* LiLu4AlSe8 (F-43m): MACE-MPA-0 (machine-learned potential) atomic volume 27 Å^3/atom
* Fe7CoPdNi5 (P4mm, #99), (001)-plane biaxial strain: -1.5%: PBEsol average DOS within approximately ±0.4 eV of the Fermi level 0.933 states/eV per atom, spin polarisation near the Fermi level -22.77 %, largest atomic spin magnetic moment 2.607 μ_B, strain energy 3.657 meV per atom, mean in-plane normal stress in the tension-positive convention -3.465 GPa
* W2SeTe3 (P3m1, #156), (0001)-plane biaxial strain: +3.6%: rVV10 strain perpendicular to the (0001) plane -1.853 %
* AlSb (F-43m, #216): LDA computed minimum direct band gap 1.347 eV; vs lab value: smallest direct gap 2.3 eV (zincblende, 0 K, at zone centre)
* NbMoN2 (P-3m1, #164): PBEsol D_calc 8.844 g cm⁻³, average nearest-neighbor distance 2.177 Å, a-axis length 2.868 Å, unit-cell parameter c 5.716 Å, average distance from the Nb site to its 6 nearest neighbors 2.207 Å
* MnCoS (F-43m), at 6 GPa: SCAN average DOS within approximately ±0.2 eV of the Fermi level 0.599 states/eV per atom, avg. Fermi velocity v_F 2.740 10⁵ m/s, spin polarisation near the Fermi level 100 %, largest atomic spin magnetic moment 3.555 μ_B
* MoSSe, two-dimensional (2D) nanosheet, biaxial in-plane strain ε = +2%: Stillinger-Weber (force field) (remark: without LO-TO splitting) highest optical phonon frequency at Γ 479 cm⁻¹
* Hf2Ru2AsP (P-6, #174): LDA a-axis length 6.375 Å, unit-cell parameter c 7.667 Å, D_calc 12.28 g cm⁻³, average nearest-neighbor distance 2.507 Å, min. P–1NN distance 2.391 Å, d_max from P to its first coordination shell 2.704 Å
* In3GaSe3S, two-dimensional (2D) nanosheet, biaxial in-plane strain ε = +2.4%: r2SCAN (remark: doubtful) EA 4.6 eV
* NiPt (Pm-3m, #221): PBE (remark: doubtful: it includes the strain energy of another functional's geometry) relative energy E_rel vs. the CuPt-type polymorph 46.31 meV per atom
* AgCu2Sn (P-6m2, #187), +1.6% biaxial (0001) strain at constant perpendicular cell length: r2SCAN average nearest-neighbor distance 2.560 Å, min. Cu–1NN distance 2.418 Å, d_max from Cu to its first coordination shell 2.702 Å
* TiCo (Pm-3m, #221): PBEsol (remark: not the ground state) ΔE_f -0.4 eV atom⁻¹; vs lab value: formation enthalpy -82.6 kJ/mol (298 K, direct synthesis calorimetry)